DFT results

Crystal, Symmetry, System, Method, Result, experimental value
BeS, P4_2/mnm, [001] axis strained uniaxially by +1%, HSE06 hybrid DFT, calculated energy band gap 4.36 eV, unstrained BeS (F-43m): band gap = 5.5 eV
Hf2NbIrO8, Cmm2, -, r²SCAN+rVV10, formation energy per atom -2.87 eV atom⁻¹, -
Nb4V3Mo2, P-3m1, -, PET-OMAD-S (machine-learned potential), B0 174 GPa, -
AgIn2S3I, Cm, -, DFT (PBEsol), formation energy per atom -0.51 eV atom⁻¹, -
Cs2Sn2Br4ClI, Amm2, -, SevenNet-l3i5 (machine-learned potential), cell volume per atom 41.1 A^3/atom, -
LaSc2Zn, P4mm, -, DFT (PBEsol), lattice constant a 3.405 angstrom; c lattice constant 8.281 angstrom; calculated density 5.088 g/cm^3; average nearest-neighbor distance 3.010 angstrom, -
Zn5MgS6, C2/m, -, HSE06 hybrid DFT, calculated energy band gap 1.25 eV, -
B2 CoGa, Pm-3m, -, MACE-MPA-0 (machine-learned potential), cell volume per atom 12.0 A^3/atom, volume = 11.98 Å³/atom (diffraction)
Hf2ZrGa3, Cmmm, -, r2SCAN meta-GGA, cell volume per atom 18.3 A^3/atom, -
RuRh2Al3, P4/mmm, -, AM05, calculated energy band gap 0.00 eV, -
MgCdZn5S7, R3m, -, MACE-MPA-0 (machine-learned potential), cell volume per atom 21.4 A^3/atom, -
Ta5MoN6, P-62m, -, HSE06 hybrid DFT, density of states within about 0.4 eV of the Fermi energy 0.173 states/eV per atom, -
In3Al2P5, I-4m2, -, DFT (PBEsol), orientationally averaged effective hole mass (harmonic average) 0.229 m_0; shear modulus (VRH average) 36.82 GPa; modulus of elasticity (Hill average) 94.87 GPa; second-order elastic constant C11 132.2 GPa; second-order elastic constant C12 34.60 GPa, -
TiSi3C4, R3m, -, r2SCAN meta-GGA, formation energy per atom -0.28 eV atom⁻¹, -
Ca2CuO2I, R-3m, -, WC, calculated smallest valence-to-conduction band gap at the same k-point 2.642 eV, -
ScZnInO4, Imma, -, DFT (PBEsol), effective mass of electrons 0.28 m_0, -
Al2BP2As, I-4m2, -, r2SCAN meta-GGA, cell volume per atom 18.1 A^3/atom, -
Pb2CdSn3Se6, C2/m, -, BLYP, formation energy per atom -0.49 eV atom⁻¹, -
Hf4S2Se5Te, P3m1, -, BEEF-vdW, formation energy per atom -1.33 eV atom⁻¹, -
Pb2Zn2S3Te, R3m, keeping the Cd2Zn2S3Te lattice, r2SCAN meta-GGA, average nearest-neighbor distance 2.472 angstrom; average Pb-site bond length (4 nearest neighbors) 2.797 angstrom, -
Sr2Al3Ge, Pmm2, -, r²SCAN+D3(BJ), density of states within about 0.2 eV of the Fermi energy 0.317 states/eV per atom, -
zircon-type LaVO4, -, pressurized to 4.5 GPa, DFT-LDA, cell volume per atom 14.1 A^3/atom, "LaVO4 (P21/c) at ambient pressure: volume = 13.90 Å³/atom (293 K, diffraction)"
Zn2CdO3, Cmc21, -, HSE06 hybrid DFT, calculated energy band gap 1.87 eV, -
MgZn3S2Te2, Amm2, -, PET-OMAD-S (machine-learned potential), shear modulus (VRH average) 23.81 GPa; modulus of elasticity (Hill average) 62.36 GPa; Poisson's ratio (Voigt–Reuss–Hill average) 0.310; isotropic aggregate VP 4.327 km s⁻¹; S-wave velocity of the polycrystalline material 2.272 km s⁻¹; elastic Debye temperature θD 261.2 K, -
ZrSn3S3Se5, P3m1, keeping the TiSn3S3Se5 lattice, HSE03, calculated energy band gap 0.88 eV, -
SrRhF6, R-3, keeping the CaRhF6 lattice, r2SCAN meta-GGA, highest spin moment of any atom 0.644 μ_B, -
RuCu2, I4/mmm, -, DFT (PBEsol), ab-plane electron-phonon resistivity at 300 K 12.28 micro-ohm cm; c-axis electron-phonon resistivity at 300 K 37.25 micro-ohm cm; dimensionless electron–phonon coupling λel-ph 0.784; 300 K electron mean free path 5.755 nm, -
CaRhAl4Si2, P4/mmm, keeping the SrRhAl4Si2 lattice, HSE06 hybrid DFT, calculated energy band gap 0.00 eV, -
LiNbO3-type ZnSnO3, -, under biaxial strain of +3% in the (11-20) plane, BLYP, energy difference ΔE with respect to the unstrained lattice 15.69 meV/atom; ⟨σ∥⟩ (tension positive) 6.802 GPa, -
Ba2Ag3Ga, Pmm2, -, HSE06 hybrid DFT, wavenumber of the lowest-lying optical phonon at the Brillouin zone centre (negative if imaginary) 57.61 cm-1, -
Ti3Ir2PtAl3, P-62m, -, SevenNet-l3i5 (machine-learned potential), second-order elastic constant C44 43.67 GPa; Poisson's ratio (Voigt–Reuss–Hill average) 0.380; isotropic aggregate VP 4.820 km s⁻¹; S-wave velocity of the polycrystalline material 2.121 km s⁻¹; elastic Debye temperature θD 287.2 K, -
pirquitasite (Ag2ZnSnS4), I-4, -, HSE06 hybrid DFT, calculated energy band gap 1.69 eV, -